Benchmark for C12H8INO2 (Fdd2)

### Volume
| source | value | notes |
|---|---|---|
| r²SCAN+rVV10 | 10.79 Å³/atom | calculated |
| expt. | 11.64 Å³/atom | 293 K, diffraction |